Calculated properties

Q: What does MVS give for Li2 Mg1 Sn1 Te4 [I-4]?
A: The computed band gap E_g is 2.1 eV.

Q: What does DFT-HSE06 give for Zn2Ga3AlO8 [R-3m] (-3% biaxial strain in the (0001) plane)?
A: The computed band gap E_g is 4.9 eV.

Q: What does r²SCAN+D3(BJ)-ATM give for Hf2 Nb1 Se2 Te4 [P3m1] (+1.5% axial strain along [11-20] at fixed cross-section)?
A: The computed band gap E_g is 0.0 eV.

Q: What does AM05 give for Ge1 O8 Zr3 [I-42m]?
A: The computed band gap E_g is 4.0 eV.

Q: What does DFT-PBEsol give for Al5 Hf1 Ni1 [P4/mmm]?
A: The computed band gap E_g is 0.0 eV.

Q: What does r²SCANh+SOC give for hexagonal cadmium telluride (+3% biaxial strain parallel to (11-20))?
A: The computed band gap E_g is 1.2 eV.
Experiment gives CdTe (P63mc) a band gap of 1.47 eV (film, UV-Vis absorption).

Q: What does rVV10 give for Ga2GeSb2Te7 [P-3m1]?
A: The computed band gap E_g is 0.0 eV.

Task: estimate the DFT-PBEsol result for barium hexafluorogermanate (BaGeF6) [Fm-3m] (keeping the BaSnF6 lattice).
Answer: computed band gap E_g 5.9 eV

Task: estimate the optB88-vdW result for Zn3AlO4 [I-42m].
Answer: computed band gap E_g 0.0 eV

Task: estimate the DFT-r2SCAN result for Na3 S2 Sb1 Se2 [Fmm2].
Answer: computed band gap E_g 1.9 eV

Q: What does HISS give for CaMgAu2Sn [I-4m2]?
A: The computed band gap E_g is 0.0 eV.

Task: estimate the DFT-HSE06 result for Al3 Ga1 P2 Sb2 [P-4m2].
Answer: computed band gap E_g 1.4 eV

Q: What does DFT-HSE06 give for GaSbTeO6 [P312] (remark: doubtful: two programs disagree under PBEsol)?
A: The computed band gap E_g is 2.5 eV.

Q: What does HISS give for InAlO3 [R32]?
A: The computed band gap E_g is 5.3 eV.

Q: What does DFT-HSE06 give for α-silver aluminum oxide (+1.5% (10-10) biaxial strain, out-of-plane dimension fixed)?
A: The computed band gap E_g is 2.6 eV.
In the lab, unstrained AgAlO2 (3-layer polytype, R-3m) shows a band gap of 3.2 eV (powder, diffuse reflectance).

Q: What does DD-r²SCANH give for Mo1 S3 Se1 W1 [P3m1]?
A: The computed band gap E_g is 1.1 eV.

Q: What does DFT-r2SCAN give for Ni6 Ta1 V1 [Cmmm] (uniaxial strain ∥ [100]: +2%)?
A: The computed band gap E_g is 0.0 eV.

Q: What does sX-LDA give for magnesium cyanamide (MgCN2) [R-3m] (-2.4% axial strain along [11-20] at fixed cross-section)?
A: The computed band gap E_g is 4.6 eV.

Q: What does DFT (LDA) give for Cs1 K3 Rb2 S2 Se3 Te1 [P1]?
A: The computed band gap E_g is 0.7 eV.

Q: What does v2-sregTM give for Rb2Na2TiTe4 [C222]?
A: The computed band gap E_g is 1.4 eV.

Task: estimate the DFT-PBEsol result for Ga1 Mn1 [Cmcm] (under +1.2% shear between [100] and [010]).
Answer: computed band gap E_g 0.0 eV

Q: What does HSE06+D3(BJ) give for TiPt3S6Se2 [P3m1] (remark: doubtful: the gap is so narrow that the bands may be crossed or inverted)?
A: The computed band gap E_g is 0.1 eV.

Q: What does DFT-HSE06 give for ditantalum silicide (Ta2Si) [I4/mcm] (+2.4% (110) biaxial strain, out-of-plane dimension fixed)?
A: The computed band gap E_g is 0.0 eV.
Experimentally, unstrained Ta2Si (I4/mcm) has a band gap of 0 eV (metallic, no gap).

Task: estimate the DFT-HSE06 result for CdAl4P4Te [R3m] (+1% uniaxial strain along [11-20]).
Answer: computed band gap E_g 0.8 eV

Task: estimate the DFT-HSE06 result for Cs3AgO [P63/mmc].
Answer: computed band gap E_g 2.3 eV

Task: estimate the HISS result for silver trifluoride (AgF3) [P6322] (keeping the CuF3 lattice).
Answer: computed band gap E_g 0.0 eV

Task: estimate the HISS result for gray arsenic [R-3m] (uniaxial strain ∥ [11-20]: -1%).
Answer: computed band gap E_g 0.0 eV
Measurements on unstrained As (amorphous) find a band gap of 1.18 eV (300 K).

Q: What does DFT-HSE06 give for CsTlHgS2 [P2/c]?
A: The computed band gap E_g is 2.4 eV.

Task: estimate the optPBE-vdW result for Ca3SSe2 [P-3m1] (at 0.5 GPa).
Answer: computed band gap E_g 2.1 eV

Q: What does DFT-HSE06 give for aluminum nitride (AlN) (uniaxial strain ∥ [0001]: -2%)?
A: The computed band gap E_g is 5.6 eV.
As measured, unstrained AlN (2H, P63mc) has a band gap of 6.2 eV (300 K).

Q: What does DD-RSH-CAM give for La2O2Te [I4/mmm] (+2.25% uniaxial strain along [110])?
A: The computed band gap E_g is 2.8 eV.

Q: What does DFT-HSE06 give for Ag1 In1 La1 Sr1 [P4mm] (keeping the SrMgLaIn lattice)?
A: The computed band gap E_g is 0.0 eV.